Calculated properties

According to PBEsol, RuCd2Al (Pm) has a cell volume per atom of 18.6 Å³/atom.
According to SevenNet-l3i5 (machine-learned potential), Ag2 Li1 (P2/m, No. 10) (+1% uniaxial strain along [010]) has an energy relative to the unstrained structure of 0.190 meV atom⁻¹ and a uniaxial stress (tension positive) of 0.348 GPa.
According to PET-MAD-S 1.6 (machine-learned potential), ordered AlAs0.5Sb0.5 (R3m, No. 160) (+1% uniaxial strain along [11-20]) has a cell volume per atom of 26.3 Å³/atom.
At the revPBE level, an atomically thin sheet of Pt1 Se8 Sn1 Zr2 (on the lattice of Zr2SnPtS8) shows an E_vac − E_CBM of 4.85 eV.
At the PBE level, Al1 Ga1 In1 P3 (P3m1, No. 156) shows a volumetric mass density of 3.722 g cm⁻³, an average nearest-neighbor distance ⟨dNN⟩ of 2.414 angstrom, an a-axis length of 3.986 angstrom, a cell parameter along the c axis of 19.74 angstrom and an average P-site bond length (4 nearest neighbors) of 2.452 angstrom.
According to PBE+D3(BJ), Pt1 S4 Se2 Sn2 (P3m1, No. 156) (at 3 GPa) has an a-axis length of 3.680 angstrom, a cell parameter along the c axis of 15.48 angstrom, a volumetric mass density of 6.574 g cm⁻³, an average nearest-neighbor distance ⟨dNN⟩ of 2.543 angstrom, a shortest bond length from Sn to its first coordination sphere of 2.567 angstrom and a longest Sn–neighbour distance in the first coordination sphere of 2.667 angstrom.
According to PBE, Ba2 O6 Sn1 Zr1 (P4/mmm, No. 123) has an enthalpy of formation of -2.74 eV/atom.
According to PET-OMat-S+D3(BJ) (machine-learned potential), Al1 B3 N3 P1 (Pmm2, No. 25) has a lowest zone-centre optic mode frequency (negative when imaginary) of 31.31 cm^-1.
According to LDA, SrLaAuSi3 (Amm2) has a cell volume per atom of 21.9 Å³/atom.
At the PBEsol level, a sheet of SnGePCl (remark: doubtful: the k-points may have missed a band edge, or a crossing of bands) shows a calculated direct band gap of 1.333 eV.
According to r²SCAN, Ir1 O4 Rh1 (Cmmm, No. 65) has a cell volume per atom of 10.5 Å³/atom.
According to PET-OMAD-S (machine-learned potential), MnP-type palladium monogermanide (Pnma, No. 62) (+2.4% shear strain between [100] and [001]) has an energy relative to the unstrained structure of 2.232 meV atom⁻¹ and a σ_shear of 1.885 GPa.
At the rev-vdW-DF2 level, Ga4 Ge1 Te7 (P-3m1, No. 164) shows an enthalpy of formation of -0.16 eV/atom.
At the HSE06@PBE level, ordered InGa0.5Al0.5S3 (P-6m2, No. 187) shows a calculated band-gap energy of 1.02 eV.
According to rev-vdW-DF2, Cd1 Mo1 O6 Te1 (P-421m, No. 113) (-1.5% biaxial strain in the (001) plane) has a calculated band-gap energy of 2.97 eV. When unstrained Cd1 Mo1 O6 Te1 (tetragonal, P-421m) is measured, the band gap is 3.59 eV.
At the rev-vdW-DF2 level, Fe1 S3 Se1 W1 (P3m1, No. 156) shows a volumetric mass density of 6.525 g cm⁻³, an average nearest-neighbor distance ⟨dNN⟩ of 2.371 angstrom, an a-axis length of 3.222 angstrom, a cell parameter along the c axis of 11.74 angstrom and an average Fe-site bond length (6 nearest neighbors) of 2.272 angstrom.
At the r2SCAN+D3(BJ) level, GaB5N6 (P-62m) (-2.4% biaxial strain in the (11-20) plane) shows a hole effective mass (harmonic mean over directions) of 0.993 m_0, an energy relative to the unstrained structure of 14.18 meV atom⁻¹ and an average in-plane stress (tensile positive) of -9.836 GPa.
According to r²SCAN, N3 Sc2 Y1 (C2/m, No. 12) (+2% biaxial strain in the (100) plane) (remark: doubtful) has an energy relative to the unstrained structure of 13.20 meV atom⁻¹.
According to PBEsol, w-boron nitride (P63mc, No. 186) (+1.6% biaxial strain in the (10-10) plane) has a cell volume per atom of 6.1 Å³/atom. Measurements on unstrained BN (F-43m) find a volume of 5.91 Å³/atom (diffraction).
According to PBEsol, Al2 Bi3 In1 (P3m1, No. 156) (remark: doubtful: the k-mesh, or the interpolation on it, may be too coarse) has a transverse sound velocity vt of the polycrystalline aggregate of 1.400 km/s and a Debye temperature (elastic) of 144.8 K.
At the LDA level, As5 Ga3 In3 Sb1 (Cm, No. 8) (+1.5% uniaxial strain along [010]) shows an energy relative to the unstrained structure of 1.589 meV atom⁻¹ and a uniaxial stress (tension positive) of 1.283 GPa.
At the PBEsol level, Mg2SnGeO6 (R3) (remark: doubtful) shows a hole effective mass (harmonic mean over directions) of 1.862 m_0.
According to PBE, Ba2HfO4 (I4/mmm) (at 4 GPa) has a calculated band-gap energy of 3.43 eV.
According to PET-OMat-S (machine-learned potential), Cl1 F2 V1 (P4/mmm, No. 123) (+1.5% biaxial strain in the (110) plane) has a cell volume per atom of 19.0 Å³/atom.
According to optB88-vdW, Fe3 Ge8 Ti1 (C222, No. 21) has an average DOS within approximately ±0.4 eV of the Fermi level of 0.612 states/eV per atom, a spin polarisation in the vicinity of the Fermi level of -15.33 % and a maximum site-projected spin moment of 1.289 Bohr magnetons.
According to GW (G0W0@PBE), Ga1 In2 O6 Sc1 (R3, No. 146) has a calculated direct band gap of 3.628 eV.
At the PBE level, Hf1 Se8 Sn3 (P-4m2, No. 115) shows an average DOS within approximately ±0.4 eV of the Fermi level of 0.251 states/eV per atom.
According to PBEsol, an atomically thin sheet of Mo3 S5 Te1 (+1% biaxial strain in its plane) (remark: doubtful) has an E_vac − E_CBM of 3.74 eV.
At the GFN1-xTB (tight binding) level, Si5Ge3 (P-43m) (+2.4% biaxial strain in the (111) plane, other dimensions held) shows an energy relative to the unstrained structure of 14.27 meV atom⁻¹ and an average in-plane stress (tensile positive) of 3.852 GPa.
At the PET-OMat-S (machine-learned potential) level, Co6 Mg1 Sn6 (P6/mmm, No. 191) (remark: without LO-TO splitting) shows a highest optical phonon frequency at Γ of 269 cm^-1.
According to LDA, CrMnP2 (P-3m1) has an average DOS within approximately ±0.2 eV of the Fermi level of 0.570 states/eV per atom, a mean Fermi velocity ⟨vF⟩ of 3.052 10⁵ m/s, a spin polarisation in the vicinity of the Fermi level of -4.41 % and a maximum site-projected spin moment of 1.458 Bohr magnetons.
At the PBE+D3(BJ) level, ordered Ba0.5Sr0.5F2 (P4/mmm, No. 123) (+1% biaxial strain in the (100) plane) shows a cell volume per atom of 18.8 Å³/atom.